MnAlSi (space group P4/nmm) / LDA / calculated E<sub>gap</sub> 0.00 eV
bcc Fe / HSE06 / near-Fermi-level density of states (DOS, window half-width ≈ 0.2 eV) 0.483 states/eV per atom / spin polarization near the Fermi level -62.53 % / largest local spin magnetic moment μ<sub>spin</sub> 2.936 μ_B [measured: ordered moment = 2.175 μB (α, for Fe, 300 K, spin moment)]
Ba<sub>2</sub>CaCu<sub>2</sub>ZnO<sub>6</sub> (space group P4/mmm, No. 123), (101) face, 7.3-Å-thick slab / EV93 / near-Fermi-level density of states (DOS, window half-width ≈ 0.2 eV) 0.431 states/eV per atom
In<sub>4</sub>Se<sub>3</sub>S, phosphorus-for-sulfur substitution (site 2 of 2) in a sheet, 1 in every 4 substituted / r2SCAN / IP 6.05 eV
CdIn<sub>2</sub>SnAsP<sub>3</sub> (space group Cm, No. 8) / r2SCAN / formation energy per atom -0.27 eV/atom
TaS<sub>2</sub>H (space group R3m, No. 160), 2D slab, 2-layer / rev-vdW-DF2 / cleavage energy 0.35 J/m²
TaNb<sub>2</sub>Si<sub>2</sub> (space group P4/mbm, No. 127), (100) face, 13.4-Å-thick slab / HSE06 / work function Φ 4.29 eV
MgScZnIn (space group F-43m, No. 216), (110) face, 12.0-Å-thick slab / HSE06 (remark: doubtful: it includes the strain energy of another functional's geometry) / surface energy γ 0.89 J/m²
Sc2Zr2O7 (space group C2/m) / SevenNet-0 (machine-learned potential) / average volume per atom 15.2 Å^3/atom
PtCoO<sub>2</sub> delafossite, tin-for-cobalt substitution, 1 in every 7 substituted / BLYP / near-Fermi-level density of states (DOS, window half-width ≈ 0.4 eV) 0.371 states/eV per atom
CoCu (space group P3m1, No. 156) / PBEsol+DMFT / max. long-lived d moment (PM state) 0.827 μ_B / max. instantaneous d moment 1.624 μ_B
PtPd<sub>5</sub> (space group C2/m, No. 12), (100) face, 4.5-Å-thick slab / MACE-MPA-0 (machine-learned potential) / surface energy γ 1.36 J/m²
Sn<sub>2</sub>HgBi<sub>2</sub> (space group P-1, No. 2) / OFR2 / calculated E<sub>gap</sub> 0.00 eV
beta-BaV<sub>2</sub>P<sub>4</sub>O<sub>14</sub> / HSE06 / calculated occupied-unoccupied gap 3.224 eV / largest local spin magnetic moment μ<sub>spin</sub> 1.655 μ_B
SrRuNiSi<sub>2</sub> (space group I-4m2, No. 119), (100) face, 8.0-Å-thick slab / v2-sregTM / work function Φ 3.87 eV
W2S3Te, Bi substituting for W (next to 5 S and 1 Te) in a sheet, 1 in 12 / r²SCAN+D3(BJ) (remark: doubtful) / IP 5.59 eV
TaMo3Ge4Si4 (space group Pm), As substituting for Si (next to 3 Ge, 3 Mo, 2 Si and 2 Ta), 1 in 8 / r2SCAN / substitutional energy -0.03 eV
Ni<sub>10</sub>InSn<sub>5</sub> (space group Immm, No. 71) / r2SCAN / average distance from Sn to its 12 nearest neighbors 2.748 Å
FeCo<sub>2</sub>B (space group Pnma, No. 62), (010) face, 9.8-Å-thick slab / HSE06 / net magnetization 1.54 Bohr magnetons per atom
Mg<sub>2</sub>Ir<sub>2</sub>Al (space group Immm, No. 71) / r2SCAN / lattice constant a 3.857 Å / lattice parameter b 5.589 Å / unit-cell edge length c 7.777 Å / mass density 9.112 g/cm³ / mean nearest-neighbour distance 2.577 Å / shortest nearest-neighbor distance 2.450 Å
Li<sub>3</sub>SbNi<sub>2</sub>O<sub>6</sub> (space group C2/m, No. 12) / HSE06 / calculated largest gap near E<sub>F</sub> 4.405 eV / calculated occupied-unoccupied gap 4.405 eV / largest local spin magnetic moment μ<sub>spin</sub> 1.724 μ_B [measured: ordered moment = 1.62 μB (for Ni, low-temperature neutron powder diffraction)]
Si<sub>5</sub>GeSn<sub>4</sub> (space group I-4m2, No. 119), neutral silicon-site vacancy (site 1 of 3), 30-atom supercell, elemental reference states / r²SCAN+rVV10 (remark: doubtful: it includes the strain energy of another functional's geometry) / E<sub>f</sub> 2.00 eV
Rb<sub>2</sub>ScInBr<sub>6</sub> (space group R-3, No. 148) / PBEsol / calculated largest gap near E<sub>F</sub> 2.215 eV / calculated occupied-unoccupied gap 2.215 eV
Zr2CrIr2CuAl2 (space group P-4m2), neutral Cu-on-Ir antisite (site 1 of 2), 32-atom cell, from the pure elements / PBEsol / E<sub>f</sub> 1.92 eV